crystal & space group & system & functional & mean atomic volume [Å³/atom] & expt. \\
\hline
Mg14VGa & Amm2 & - & PET-OMat-S (machine-learned potential) & 22 & - \\
LaIrGe3 & No. 107 & - & r²SCAN & 20 & - \\
HgZnSSe & No. 160 & 2 GPa & GGA-PBEsol & 23 & - \\
ZnS & No. 186 & - & GGA-PBEsol & 19 & ZnS (8-layer polytype, P63mc): volume = 19.71 Å³/atom (diffraction) \\